Computed values

crystal & space group & system & measured & theory & remark & result \\
\hline
tetragonal Ga₂Ni₉V & P4/mmm & - & - & PBE & - & formation energy per atom -0.3 eV atom⁻¹ \\
CrTaTe4 & - & sheet & - & PBE & - & electronic DOS in a window of about ±0.2 eV centered on the Fermi energy 0.329 states/eV per atom; spin polarization near the Fermi level -33.09 %; max. atomic spin moment m_s 2.587 Bohr magnetons \\
trigonal Cd₂MgSeTe₂ & P3m1 & - & - & PBEsol & - & single-crystal elastic constant C13 28.24 GPa; single-crystal elastic constant C33 66.50 GPa; single-crystal elastic constant C44 11.95 GPa; VRH Poisson's ratio 0.349; aggregate compressional wave velocity V_P 3.447 km s⁻¹; shear sound speed (polycrystalline) 1.658 km s⁻¹ \\
tetragonal AgSbF₂Br₂ & P4mm & -1% (001) biaxial strain & - & LDA & doubtful: it relaxed to a cell whose proportions differ from the given one's by over 8% & electronic DOS in a window of about ±0.2 eV centered on the Fermi energy 0.097 states/eV per atom; ΔE vs. the undeformed cell 1.007 meV atom⁻¹; mean biaxial stress (tension positive) -0.932 GPa \\
antifluorite Li₂Te & Fm3̄m & - & - & PBE & without LO-TO splitting & highest-frequency Γ mode without LO–TO splitting 294 cm^-1 \\
rhombohedral ZrLi₂TeO₆ & R3 & - & - & PBE & - & calculated smallest valence-to-conduction band gap at the same k-point 3.212 eV \\
Ga5P2As2Sb & Cm & -4.5% biaxial strain in the (001) plane, other dimensions held & - & PBEsol & - & mean nearest-neighbor separation 2.332 Å; minimum first-shell coordination distance d_min of As 2.376 Å; longest As bond length in the first coordination shell 2.402 Å \\
tetragonal ordered Sc₀.₈In₀.₂N & I4/mmm & - & - & PBE & - & modulus of rigidity (Hill average) 133.8 GPa; E_VRH 324.8 GPa; single-crystal elastic constant C11 390.0 GPa; single-crystal elastic constant C12 73.77 GPa; single-crystal elastic constant C13 112.2 GPa \\
rhombohedral KLaO₂ & R3̄m & pressure: 10 GPa & KLaO2 (R-3m) at ambient pressure: volume 18.49 Å³/atom (diffraction) & AM05 & - & atomic volume 20 Å3/atom \\
rhombohedral NbK₆PSe₈ & R3 & - & - & r²SCAN & - & hole effective mass m_h* harmonically averaged over directions 1.327 m₀ \\
orthorhombic NiPtCoFe & Pmmm & - & - & PBEsol & - & electronic DOS in a window of about ±0.2 eV centered on the Fermi energy 0.715 states/eV per atom; Fermi-surface average of v_F 3.586 10⁵ m/s; spin polarization near the Fermi level -44.08 %; max. atomic spin moment m_s 2.836 Bohr magnetons \\
tetragonal ordered PbZr₀.₅Ti₀.₅O₃ & P4mm & - & - & LDA & without LO-TO splitting & highest-frequency Γ mode without LO–TO splitting 794 cm^-1 \\
tetragonal MnTl₂F₆ & P4₂/mnm & - & - & PBE+U & - & formation energy per atom -2.3 eV atom⁻¹ \\
monoclinic WNbTiN₃ & Pm & - & - & r²SCAN & - & calculated band gap 0.0 eV \\
trigonal Ga₂NP & P3m1 & under biaxial strain of -1.5% in the (0001) plane, other dimensions fixed & - & MACE-MPA-0 (machine-learned potential) & - & ΔE vs. the undeformed cell 3.486 meV atom⁻¹; mean biaxial stress (tension positive) -2.345 GPa \\
KMnF3 & Pm-3m & on the lattice of KCuF3 & - & PBEsol & - & net magnetization 1.0 μ_B/atom \\
Cu2O & Pn-3m & +3% uniaxial strain along [111] & unstrained Cu2O (Pn-3m): band gap 2.1 eV (298 K) & HSE06+D3(BJ) & - & calculated band gap 2.0 eV \\
trigonal InGa₂P₂Sb & P3m1 & - & - & LDA & - & formation energy per atom -0.2 eV atom⁻¹ \\
hexagonal Co₂Mg₉Ca & P6/mmm & - & - & PBE & - & formation energy per atom 0.1 eV atom⁻¹ \\
cubic ordered Ba₀.₅Ca₀.₅TiO₃ & Fm3̄m & same cell size and shape as BaSrTi₂O₆ & - & PBE & - & calculated smallest valence-to-conduction band gap at the same k-point 1.823 eV \\
triclinic V₂HgP₄O₁₄ & P1̄ & - & - & PBE & - & net magnetization 0.1 μ_B/atom \\
tetragonal Pt₆FeMn & P4/mmm & - & - & PET-OMat-S (machine-learned potential) & - & atomic volume 15 Å3/atom \\
rhombohedral LaSb₅O₁₂ & R3̄m & +1.5% (0001) biaxial strain & - & PET-OMat-S (machine-learned potential) & - & ΔE vs. the undeformed cell 4.601 meV atom⁻¹; mean biaxial stress (tension positive) 3.280 GPa \\
orthorhombic Mo₃VP₄ & Pmm2 & +3% uniaxial deformation along [001], cell otherwise fixed & - & PBE & - & calculated band gap 0.0 eV \\
orthorhombic CO₂ & Ima2 & +1% (010) biaxial strain & unstrained CO2 (dry ice, Pa-3): density 1560 kg/m³ & PBEsol & - & cell length a 8.686 Å; unit-cell edge length b 6.313 Å; cell parameter along the c axis 4.077 Å; crystal density 2.615 g/cm³; mean nearest-neighbor separation 1.390 Å; minimum first-shell coordination distance d_min of C 1.380 Å \\
rhombohedral MgI₂ & R3̄m & under biaxial strain of +3% in the (0001) plane, other dimensions fixed & - & PBE+D3(BJ) & - & calculated band gap 3.2 eV \\
tetragonal ordered InP₀.₅Sb₀.₅ & P4̄m2 & - & - & PBE+rVV10L & doubtful: it includes the strain energy of another functional's geometry & formation energy per atom -0.1 eV atom⁻¹ \\
orthorhombic Mg₂Ca₂OF₆ & Pmmn & -2% (001) biaxial strain & - & PBEsol & - & atomic volume 12 Å3/atom \\
rhombohedral ordered ScIn₀.₅Ga₀.₅Se₃ & R3 & -1% (0001) biaxial strain & - & rVV10 & doubtful: the gap is so narrow that the bands may be inverted & electron effective mass m* 0.45 m₀ \\
monoclinic AlCrB₃ & Cm & -2% (001) biaxial strain & - & PBEsol & doubtful & electronic DOS in a window of about ±0.2 eV centered on the Fermi energy 0.172 states/eV per atom \\
trigonal ordered SnS₀.₅Se₁.₅ & P3̄m1 & P3̄m1 atomic arrangement with 12% mixed pairs & - & PBE+D3(BJ) & - & formation energy per atom -0.4 eV atom⁻¹ \\
ordered W₀.₅Mo₀.₅VO₅ & - & 2D sheet, biaxial in-plane strain ε = +1% & - & HSEsol & - & net magnetization 0.1 μ_B/atom \\